{"compound": "β-trisilicon tetranitride", "system": "uniaxial [0001] strain of -0.8%", "method": "DFT-PBE", "cell parameter a [angstrom]": 7.672, "unit-cell edge length c [angstrom]": 2.902, "calculated density [g/cm³]": 3.150, "average nearest-neighbor distance ⟨d_NN⟩ [angstrom]": 1.742, "distance from nitrogen to the closest atom in its first coordination shell [angstrom]": 1.742, "maximum first-shell bond length around nitrogen [angstrom]": 1.747, "experiment": "unstrained Si3N4 (P63/m): density = 3.21 g/cm³ (ceramic, 298 K, hot-pressed with 1% MgO, buoyancy); unstrained Si3N4 (hexagonal, P63/m): a = 7.608, c = 2.911 Å (298 K, hexagonal form with the shorter c axis)"}
{"compound": "tungsten molybdenum oxide (WMoO6)", "space_group": "P4/mmm", "method": "DFT (LDA)", "remark": "doubtful", "electronic density of states near the Fermi level (within about 0.2 eV) [states/eV per atom]": 0.119}
{"compound": "Nb4P2O", "space_group": "P-6m2", "system": "under an applied pressure of 8 GPa", "method": "DFT-PBEsol", "electronic density of states near the Fermi level (within about 0.2 eV) [states/eV per atom]": 0.467}
{"compound": "CaCdBr4", "space_group": "P2/m", "system": "-3% uniaxial strain along [001]", "method": "PBE+D3(BJ)", "calculated band gap E_g [eV]": 3.0}
{"compound": "niobium monoarsenide (NbAs)", "space_group": "Fm-3m", "method": "DFT-PBEsol", "mean atomic volume [Å³ per atom]": 18, "experiment": "NbAs (I41md): volume = 17.39 Å³/atom (diffraction)"}
{"compound": "indium gallium nitride (InGa2N3)", "space_group": "Cm", "system": "biaxial ε_∥ = +1%, (100) plane", "method": "GFN1-xTB (tight binding)", "energy difference ΔE with respect to the unstrained lattice [meV per atom]": 1.297, "mean in-plane stress σ_∥ (positive = tensile) [GPa]": 1.440}
{"compound": "PdSeS", "space_group": "P21/c", "method": "DFT-PBEsol", "cell parameter a [angstrom]": 5.670, "lattice parameter b [angstrom]": 7.683, "unit-cell edge length c [angstrom]": 5.575, "calculated density [g/cm³]": 5.947, "average nearest-neighbor distance ⟨d_NN⟩ [angstrom]": 2.278, "conventional unit cell angle β [degrees]": 90.63}
{"compound": "GeSiCSn", "space_group": "R3m", "method": "rev-vdW-DF2", "electronic density of states near the Fermi level (within about 0.2 eV) [states/eV per atom]": 0.374, "Fermi-surface average of v_F [10⁵ m/s]": 8.065}
{"compound": "Mg2SSe", "space_group": "Ima2", "method": "PW91", "mean atomic volume [Å³ per atom]": 25}
{"compound": "hexagonal molybdenum(IV) telluride", "method": "r2SCAN+rVV10", "lowest ω_opt(Γ) (< 0 if imaginary) [cm⁻¹]": 23.59}
{"compound": "ZrSn2S3Se3", "space_group": "P3m1", "method": "PET-OMat-S (machine-learned potential)", "remark": "doubtful: it includes the strain energy of another functional's geometry", "heat of formation [eV per atom]": -0.7}
{"compound": "cubic barium titanium oxide", "space_group": "Pm-3m", "system": "uniaxial [110] strain of -0.5%", "method": "DFT-r2SCAN", "remark": "without LO-TO splitting", "top zone-centre optical mode [cm⁻¹]": 477, "experiment": "unstrained BaTiO3 (P4mm): highest zone-centre phonon = 515 cm⁻¹ (single crystal, Raman)"}